Simulation summary

DFT-r2SCAN gives cubic NiRe₃(111) (space group Pm3̄m, No. 221) (no spin) a vacuum work function of 5.41 eV. DFT-r2SCAN predicts that monoclinic GaRbCs₂OS₂(010) (space group P2₁/c, No. 14) has an E_vac − E_VBM of 4.25 eV. DFT-r2SCAN predicts that CdZnGe2P4 (space group I-4) has a magnetic moment per atom of 0.00 Bohr magnetons per atom. DFT-r2SCAN predicts that MgBe3GeN4 (space group P3m1) (remark: without LO-TO splitting) has a highest-frequency Γ mode without LO–TO splitting of 948 cm^-1. r²SCAN+rVV10 gives hexagonal BeLiP (space group P6₃mc, No. 186) a bulk modulus B of 84 GPa. vdW-DF-cx gives tetragonal Ga₃Zn₂ (space group I4/mmm, No. 139) a volume of 16.5 Å³/atom. DFT-r2SCAN predicts that DyMg3 (space group Fm-3m) has a ρ of 4.04 g/cm3, an E_compound − E_competing phases of -19 meV atom⁻¹ and a density of states at the Fermi level of 0.46 per eV per atom. PBEsol, with HSE06's band energies predicts that rhombohedral tin(IV) selenide (space group R3̄m, No. 166) (carriers: electrons) (remark: not converged) has an electron mobility along the c axis of a tetragonal, trigonal or hexagonal crystal of 110 cm2/V·s. DFT-HSE06 predicts that triclinic Mo₄RhCr₃Cu₆O₂₄ (space group P1, No. 1) has a computed band gap of 1.75 eV. DFT-HSE06 predicts that tetragonal In₂CdSiAs₄ (space group I4̄2m, No. 121) has a computed band gap of 0.98 eV. DFT-r2SCAN predicts that tetragonal ordered YSe₀.₇₅S₀.₂₅ (space group P4/mmm, No. 123) (spin-orbit: if heavy) has a logarithmic average phonon frequency ω_log in r2SCAN, including any spin-orbit correction of 10.6 meV, a clean-limit London penetration depth (r2SCAN, with any spin-orbit correction) of 45 nm, a ξ0 (clean limit, r2SCAN + any SOC correction) of 90 nm, a relative spread of the superconducting gap over the Fermi surface (r2SCAN, with any SOC correction) of 65 % and a λ × mean-squared phonon energy from r2SCAN (SOC correction included, if any) of 161 meV². DFT-r2SCAN gives tetragonal Be₂RuFe₂Si₃ (space group P4/mmm, No. 123) a ρ of 6.33 g/cm3, an E_compound − E_competing phases of 83 meV atom⁻¹, an E_coh per atom of 4.98 eV atom⁻¹ and a density of states at the Fermi level of 0.05 per eV per atom. DFT-r2SCAN gives tetragonal pentatitanium trisilicide (space group I4/mcm, No. 140) (spin-orbit: if heavy) an electrical resistivity of a square nanowire 8 nm wide at 300 K (r2SCAN, with any SOC correction) of 45.3 micro-ohm cm. r²SCAN+U predicts that orthorhombic Mn₂CoKO₆ (space group Cmcm, No. 63) has a volume of 13.4 Å³/atom. Boltzmann equation in the hybrid HSE06, with O's mass set to 4 gives cubic perovskite barium tin oxide (temperature: 300, grain: 20, mass of: O, mass: 4.0) a HSE06 mean phonon thermal conductivity κph from the Boltzmann transport equation for 20 nm grains at 300 K with the mass of one atomic species altered of 6.76 W/m·K. DFT-HSE06 gives tetragonal aluminium tantalate (space group I4₁md, No. 109) a volume of 10.3 Å³/atom. Experiment gives AlTaO4 (C2/m) a volume of 11.73 Å³/atom (diffraction). DFT (LDA) predicts that trigonal ZnAuRb(011̄3) (space group P3̄m1, No. 164) has a γ_surf of 0.49 J/m2. r²SCAN+rVV10 gives rhombohedral Sn₆MgGe₇Te₁₄(101̄1) (space group R3, No. 146) a γ_surf of 0.40 J/m2. r²SCAN with the gap of HSE06, with independent particles predicts that trigonal SnGe₂O₆ (space group P3̄1m, No. 162) has a maximum principal long-wavelength index of refraction of 1.95 and an oscillator energy in the single-oscillator model of refractive index dispersion of 10.4 eV. DFT-r2SCAN gives Mg3GaN (space group Pm-3m) a bulk modulus B of 81 GPa. HSE06 with spin-orbit coupling where it matters, over all directions gives LaYZnGaGeAsO2 (space group R3m) an electron effective mass of 0.35 m_0. DFT-r2SCAN predicts that Zn2SiO4-III (space group Pnma) has a volume of 12.4 Å³/atom. In experiments on Zn2SiO4 (R-3), the volume is 12.52 Å³/atom (diffraction). DFT-HSE06 gives triclinic Ti₃Hf₂GeO₁₂ (space group P1̄, No. 2) a computed band gap of 4.64 eV. DFT-r2SCAN predicts that orthorhombic FeMn₃Ge₂ (space group Ibam, No. 72) has a computed band gap of 0.00 eV. HSE06, on the structure from r²SCAN predicts that hexagonal Au₃GdO₆ (space group P6₃mc, No. 186) has a high-frequency dielectric constant (HSE06) of 5.33. r²SCAN+rVV10 gives NF3 (space group P213) a volume of 13.9 Å³/atom. DFT-HSE06 gives CdZnAs4 (space group P21/c) a computed direct gap Eg^dir of 0.51 eV and a computed electronic band gap Eg with SOC included of 0.50 eV. r²SCAN+DMFT at 600 K with no U on the anions and a fixed double counting, paramagnetic, with an assumed rate for phonons predicts that Mg2MnPd3Te3 (space group Imm2) (double counting: fixed, bands: r2scan, kelvin: 600) (remark: with mostly assumed scattering) has a DMFT-calculated dc resistivity in the PM phase at 600 K of 1172 micro-ohm cm and a DMFT thermopower in the paramagnetic state at 600 K of 73 μV/K. DFT-r2SCAN predicts that tetragonal sodium azide (space group I4/mcm, No. 140) has a r²SCAN fraction of the positive part of CTE(300 K) compensated by modes with γi < 0 of 0.00 % and an Eα² at 300 K (Young's modulus E, mean linear CTE α from r2SCAN) of 126.6 J/(m³ K²). linear response in r²SCAN gives MgTi4N5 (space group I4/m) (spin-orbit: if heavy) a λep (r2SCAN, with any SOC correction) of 0.47. derived from AMSET without the carriers' screening of phonons (r²SCAN's bands fitted to HSE06's, with spin-orbit coupling), and from the phonons' Boltzmann equation (r²SCAN) predicts that tetragonal GePoO₄ (space group I4₁/a, No. 88) (temperature: 300) has a peak n-type ZT at 900 K with the lattice thermal conductivity scaled from 300 K of 0.32. DFT-r2SCAN gives monoclinic ZnRh₈GeSi₂(210) (space group Pm, No. 6) a γ_surf of 1.87 J/m2.